Calculated properties

When ordered In₀.₅Ga₀.₅Sb (No. 156) (under 1.5 GPa) is calculated with PET-OMAD-S (machine-learned potential) (remark: without LO-TO splitting), the maximum zone-center phonon frequency (no LO-TO splitting) is 205 cm⁻¹.
When BiHgTl₂F₆ (No. 225) is calculated with PET-MAD-S 1.6 (machine-learned potential) (remark: without LO-TO splitting), the maximum zone-center phonon frequency (no LO-TO splitting) is 454 cm⁻¹.
We ran PET-OMat-S (machine-learned potential) on HgCdSn₂Te₄ (No. 8) (remark: without LO-TO splitting) and found that its maximum zone-center phonon frequency (no LO-TO splitting) is 177 cm⁻¹.
When LiReO4 (Fd-3m) is calculated with SevenNet-l3i5 (machine-learned potential) (remark: without LO-TO splitting), the maximum zone-center phonon frequency (no LO-TO splitting) is 979 cm⁻¹.
When a sheet of WSSe is calculated with Stillinger-Weber (force field) (remark: without LO-TO splitting), the maximum zone-center phonon frequency (no LO-TO splitting) is 461 cm⁻¹.
When HgTe (No. 154) is calculated with r²SCAN (remark: without LO-TO splitting), the maximum zone-center phonon frequency (no LO-TO splitting) is 178 cm⁻¹. Experimentally, HgTe (zinc blende, F-43m) has a highest zone-centre phonon of 116 cm⁻¹ (film, 1.5 K, resonant Raman scattering).
When VTi₂CN₂ (No. 156) is calculated with PET-OMAD-S (machine-learned potential) (remark: without LO-TO splitting), the maximum zone-center phonon frequency (no LO-TO splitting) is 671 cm⁻¹.
When KAg2Cl3 (Immm) is calculated with r²SCAN (remark: without LO-TO splitting), the maximum zone-center phonon frequency (no LO-TO splitting) is 223 cm⁻¹.
When NaZn2Ge2 (I4/mmm) (+2% uniaxial strain along [001]) is calculated with r²SCAN (remark: without LO-TO splitting), the maximum zone-center phonon frequency (no LO-TO splitting) is 241 cm⁻¹.
We ran LDA on ordered Mg₀.₅Zn₀.₅O (No. 156) (under biaxial strain of +1% in the (11-20) plane) (remark: without LO-TO splitting) and found that its maximum zone-center phonon frequency (no LO-TO splitting) is 569 cm⁻¹.
We ran PET-OMat-S (machine-learned potential) on a 2D form of SbI₃ (strained +1.6% along both in-plane axes) (remark: without LO-TO splitting) and found that its maximum zone-center phonon frequency (no LO-TO splitting) is 164 cm⁻¹.
When ordered Sb₂S₁.₅Te₁.₅ (No. 12) is calculated with SevenNet-0+D3(BJ) (machine-learned potential) (remark: without LO-TO splitting), the maximum zone-center phonon frequency (no LO-TO splitting) is 224 cm⁻¹.
We ran GFN1-xTB (tight binding) on NbSi₅C₆ (No. 156) (remark: without LO-TO splitting) and found that its maximum zone-center phonon frequency (no LO-TO splitting) is 821 cm⁻¹.
We ran GGA-PBEsol on ordered Sn₀.₄Si₀.₆ (No. 8) (under biaxial strain of +2% in the (001) plane) (remark: without LO-TO splitting) and found that its maximum zone-center phonon frequency (no LO-TO splitting) is 452 cm⁻¹.
We ran EAM (force field) on AgNi₃ (No. 65) (remark: without LO-TO splitting) and found that its maximum zone-center phonon frequency (no LO-TO splitting) is 276 cm⁻¹.
When SiGe2C (P-4m2) is calculated with GFN1-xTB (tight binding) (remark: without LO-TO splitting), the maximum zone-center phonon frequency (no LO-TO splitting) is 456 cm⁻¹.
We ran Tersoff (force field) on ordered Ge₀.₂₅Si₀.₇₅ (No. 160) (remark: without LO-TO splitting) and found that its maximum zone-center phonon frequency (no LO-TO splitting) is 518 cm⁻¹. Experimentally, Ge0.25Si0.75 (diamond-type random alloy, Fd-3m) has a highest zone-centre phonon of 502 cm⁻¹ (film, 300 K, Raman scattering).
When GaInCu₂O₄ (No. 12) (under 2.5 GPa) is calculated with GGA-PBEsol (remark: without LO-TO splitting), the maximum zone-center phonon frequency (no LO-TO splitting) is 694 cm⁻¹.
We ran MACE-MPA-0 (machine-learned potential) on ZrHf₄C₂N₃ (No. 44) (remark: without LO-TO splitting) and found that its maximum zone-center phonon frequency (no LO-TO splitting) is 545 cm⁻¹.
When Ir₃LaSi₂ (No. 191) is calculated with r²SCAN (remark: without LO-TO splitting), the maximum zone-center phonon frequency (no LO-TO splitting) is 426 cm⁻¹.
When Sn₃Na (No. 221) is calculated with PET-MAD-S 1.6 (machine-learned potential) (remark: without LO-TO splitting), the maximum zone-center phonon frequency (no LO-TO splitting) is 181 cm⁻¹.
We ran PET-MAD-S 1.6 (machine-learned potential) on AlGa₂In₃As₆ (No. 156) (remark: without LO-TO splitting) and found that its maximum zone-center phonon frequency (no LO-TO splitting) is 368 cm⁻¹.
When antifluorite SnMg₂ (shear strain of +3% between the [001] and [110] directions) is calculated with PET-OMAD-S (machine-learned potential) (remark: without LO-TO splitting), the maximum zone-center phonon frequency (no LO-TO splitting) is 214 cm⁻¹. In experiments on unstrained SnMg2 (antifluorite, Fm-3m), the highest zone-centre phonon is 221 cm⁻¹ (ceramic, 300 K, Raman spectroscopy).
When AlBNP (P-6m2) (on the lattice of AlBNAs) is calculated with PBE+D3(BJ) (remark: without LO-TO splitting), the maximum zone-center phonon frequency (no LO-TO splitting) is 914 cm⁻¹.